Task: estimate the PET-MAD-S 1.6 (machine-learned potential) result for SrHfSbBi (space group R3m) (remark: without LO-TO splitting).
Answer: ω_max(Γ) 147 cm-1

Q: What does GGA-PBEsol give for Si3GeSn2 (space group Imm2) (remark: without LO-TO splitting)?
A: The ω_max(Γ) is 428 cm-1.

Task: estimate the PET-OMAD-S (machine-learned potential) result for GeBiTe2 (space group R-3m) (remark: without LO-TO splitting).
Answer: ω_max(Γ) 130 cm-1

Q: What does MACE-MPA-0 (machine-learned potential) give for W3MoSi8 (space group Cmmm) (remark: without LO-TO splitting)?
A: The ω_max(Γ) is 400 cm-1.

Q: What does MACE-MPA-0 (machine-learned potential) give for Cs2AgCuO2 (space group C2/m) (remark: without LO-TO splitting)?
A: The ω_max(Γ) is 572 cm-1.

Task: estimate the DFT-LDA result for In3P2As (space group Imm2) (remark: without LO-TO splitting).
Answer: ω_max(Γ) 329 cm-1

Task: estimate the GGA-PBEsol result for CoCu2 (space group I4/mmm) (remark: without LO-TO splitting).
Answer: ω_max(Γ) 255 cm-1

Task: estimate the rVV10 result for WMoO6 (space group Pm) (remark: without LO-TO splitting).
Answer: ω_max(Γ) 1001 cm-1

Q: What does GGA-PBEsol give for ThCu2Ge2 (space group I4/mmm) (remark: without LO-TO splitting)?
A: The ω_max(Γ) is 252 cm-1.

Q: What does PET-OMat-S (machine-learned potential) give for Pt5PdSi3 (space group C2) (remark: without LO-TO splitting)?
A: The ω_max(Γ) is 345 cm-1.

Q: What does PET-OMAD-S (machine-learned potential) give for Pd2GeSi (space group Pmc21) (remark: without LO-TO splitting)?
A: The ω_max(Γ) is 344 cm-1.

Q: What does GGA-PBE give for CsK3Cl4 (space group R-3m) (remark: without LO-TO splitting)?
A: The ω_max(Γ) is 179 cm-1.

Q: What does MACE-MPA-0 (machine-learned potential) give for Ba2PbAs2 (space group Cmc21) (remark: without LO-TO splitting)?
A: The ω_max(Γ) is 144 cm-1.

Q: What does SevenNet-0+D3(BJ) (machine-learned potential) give for Sb2STe2 (space group R3m) (remark: without LO-TO splitting)?
A: The ω_max(Γ) is 206 cm-1.

Task: estimate the r2SCAN+D3(BJ)-ATM result for TiAgAl2 (space group P4/mmm) (remark: without LO-TO splitting).
Answer: ω_max(Γ) 304 cm-1

Task: estimate the GGA-PBE result for TiVMnCo (space group P4mm) (remark: without LO-TO splitting).
Answer: ω_max(Γ) 353 cm-1

Q: What does GGA-PBEsol give for In2Ga2AlAs5 (space group Imm2) (remark: without LO-TO splitting)?
A: The ω_max(Γ) is 359 cm-1.

Q: What does PET-OMAD-S (machine-learned potential) give for AgInTe2 (silver indium ditelluride) (space group R3m) (remark: without LO-TO splitting)?
A: The ω_max(Γ) is 186 cm-1.
As measured, AgInTe2 (I-42d) has a highest zone-centre phonon of 168 cm⁻¹ (far-infrared reflectivity).

Q: What does MEAM (force field) give for Mn2FeCo (space group Immm) (remark: without LO-TO splitting)?
A: The ω_max(Γ) is 286 cm-1.

Task: estimate the GGA-PBEsol result for FeTeS (space group Pmn21) (remark: without LO-TO splitting).
Answer: ω_max(Γ) 362 cm-1

Task: estimate the MACE-MPA-0 (machine-learned potential) result for TaNbP2 (space group Pmm2) (remark: without LO-TO splitting).
Answer: ω_max(Γ) 307 cm-1

Q: What does GGA-PBEsol give for HfTi2N3 (space group P-3m1) (remark: without LO-TO splitting)?
A: The ω_max(Γ) is 579 cm-1.

Q: What does MACE-MPA-0 (machine-learned potential) give for ScBS3 (space group I-4m2) (remark: without LO-TO splitting)?
A: The ω_max(Γ) is 579 cm-1.

Q: What does SevenNet-0 (machine-learned potential) give for TaNbAl6 (space group C2/m) (remark: without LO-TO splitting)?
A: The ω_max(Γ) is 328 cm-1.

Q: What does rVV10 give for Hf2ZrS2Se4 (space group Cm) (remark: without LO-TO splitting)?
A: The ω_max(Γ) is 285 cm-1.

Q: What does MACE-MPA-0 (machine-learned potential) give for MgCdZnTe3 (space group P3m1) (remark: without LO-TO splitting)?
A: The ω_max(Γ) is 252 cm-1.

Task: estimate the MACE-MPA-0 (machine-learned potential) result for Sc2TiSiO7 (space group Cm) (remark: without LO-TO splitting).
Answer: ω_max(Γ) 924 cm-1

Task: estimate the MACE-MPA-0 (machine-learned potential) result for Ni2CuAl3 (space group Cmmm) (remark: without LO-TO splitting).
Answer: ω_max(Γ) 328 cm-1

Task: estimate the PET-MAD-S 1.6 (machine-learned potential) result for BiSbSeTe2 (space group Cm) (remark: without LO-TO splitting).
Answer: ω_max(Γ) 175 cm-1

Task: estimate the PET-MAD-S 1.6 (machine-learned potential) result for ZnGeN2 (zinc germanium dinitride) (space group R3m) (remark: without LO-TO splitting).
Answer: ω_max(Γ) 801 cm-1
In the lab, ZnGeN2 (Pna21) shows a highest zone-centre phonon of 785.9 cm⁻¹ (single crystal, polarized micro-Raman).

Q: What does PET-OMat-S (machine-learned potential) give for Ru5Ni (space group Pmn21) (remark: without LO-TO splitting)?
A: The ω_max(Γ) is 260 cm-1.

Q: What does PET-OMat-S (machine-learned potential) give for TiCrO4 (space group Cmmm) (remark: without LO-TO splitting)?
A: The ω_max(Γ) is 743 cm-1.